| Compound | Symmetry | System | Functional | Result | experiment |
|---|---|---|---|---|---|
| M'-YTaO4 | - | (010) plane strained biaxially by -1% | DD-PBE0 | calculated E_g^dir 6.695 eV | unstrained YTaO4 (C2/c): optical gap = 5.0 eV (single crystal, absorption edge from Tauc plots of polarized transmittance) |
| YAu4CuGa2 | P4/mmm | - | DFT (PBEsol) | K_0 117 GPa | - |